DFT results

Compound & Symmetry & System & Method & Remark & Result & experimental value \\
\hline
AuBr & - & two-dimensional structure, strained -1% along both in-plane axes & PBE0@PBE & - & calculated band gap 3.76 eV & - \\
LaSi2 & P4332, No. 212 & - & PET-OMat-S (machine-learned potential) & - & mean atomic volume 22.2 A^3/atom & - \\
TiVGe2 & R-3m, No. 166 & - & r2SCAN & - & formation energy per atom -0.24 eV/atom & - \\
Y4Ti3SnO14 & R-3m, No. 166 & - & r2SCAN & doubtful & orientationally averaged effective hole mass (harmonic average) 1.142 m_e & - \\
HfWS3Se & P3m1, No. 156 & at the lattice parameters of ReWS3Se & PBE+D3(BJ) & - & electronic DOS g(EF) 0.214 states/eV per atom & - \\
WMoSi4 & C2/m & - & r2SCAN & doubtful: it includes the strain energy of another functional's geometry & formation energy per atom -0.38 eV/atom & - \\
CaB6 & Pm-3m, No. 221 & - & PBEsol & - & arithmetic mean of the Voigt and Reuss shear moduli 84.24 GPa; E_Hill 213.6 GPa; elastic tensor component C11 440.8 GPa; elastic tensor component C12 9.39 GPa; elastic tensor component C44 39.41 GPa; isotropic Poisson ratio (VRH) 0.268 & Young's modulus = 451.11 GPa (293 K) \\
Sc5Si3 & P63/mcm & on the lattice of Sc5Ge3 & optB88-vdW & - & calculated band gap 0.00 eV & unstrained Sc5Si3 (P63/mcm): band gap = 0 eV (metallic, no gap) \\
HfS3 & P21/m & - & r2SCAN+rVV10 & - & electron effective mass m* 0.65 m_e & - \\
HfZrTi2S8 & P2/m, No. 10 & - & r2SCAN+D3(BJ) & - & orientationally averaged effective hole mass (harmonic average) 0.670 m_e & - \\
ordered Ge0.625Si0.375 & Cm, No. 8 & (001)-plane biaxial strain: -3% & PBE & - & calculated band gap 0.00 eV & - \\
PdNi3Ge4 & Pm, No. 6 & at 10 GPa & r2SCAN & - & electronic DOS g(EF) 0.234 states/eV per atom & - \\
ordered Si0.5Ge0.5O2 & P21/c, No. 14 & - & PBEsol & - & orientationally averaged effective hole mass (harmonic average) 1.310 m_e & - \\
Ba2SnTiSe6 & Pmm2, No. 25 & - & PW91 & - & density of states within about 0.2 eV of the Fermi energy 0.297 states/eV per atom & - \\
2H-SiC & P63mc, No. 186 & [11-20] axis strained uniaxially by -2.25% & GW (G0W0@PBEsol) & - & calculated smallest direct gap 5.054 eV & unstrained SiC (cubic, F-43m): smallest direct gap = 6.0 eV (300 K) \\
Mg14SnSb & Amm2, No. 38 & (001)-plane biaxial strain: -0.8% & PBEsol & - & distance from Sn to its farthest first-shell neighbor 3.373 Å; ε⊥ (normal to the (001) plane) 0.493 % & - \\
CoRuGeSi & P4mm, No. 99 & (110)-plane biaxial strain: -2% & PBEsol & - & mean atomic volume 12.4 A^3/atom & - \\
AgCu2Sn & F-43m, No. 216 & - & PET-MAD-S 1.6 (machine-learned potential) & - & mean atomic volume 15.8 A^3/atom & - \\
Fe2S3 & R-3c, No. 167 & [0001] axis strained uniaxially by +3% & PET-MAD-S 1.6 (machine-learned potential) & - & mean atomic volume 13.7 A^3/atom & - \\
NaSn3 & Pm-3m & - & MACE-MPA-0 (machine-learned potential) & without LO-TO splitting & highest phonon wavenumber at q = 0 (without LO–TO splitting) 151 1/cm & - \\
CdZnSSe & P3m1, No. 156 & - & GW (G0W0@PBE) & - & calculated smallest direct gap 1.381 eV & Cd0.5Zn0.5S0.5Se0.5 (wurtzite, P63mc): band gap = 2.45 eV (film, 300 K, optical transmission) \\
Janus SnSSe & P3m1 & - & PET-MAD-S 1.6+D3(BJ) (machine-learned potential) & - & lowest zone-center optical phonon frequency (negative if imaginary) 141.4 1/cm & - \\
HfTiN & Pmn21, No. 31 & (010)-plane biaxial strain: +2.4% & PET-OMAD-S (machine-learned potential) & - & mean atomic volume 13.6 A^3/atom & - \\
Na2TaNbO6 & Fm-3m, No. 225 & - & SevenNet-l3i5 (machine-learned potential) & - & formation energy per atom -2.51 eV/atom & - \\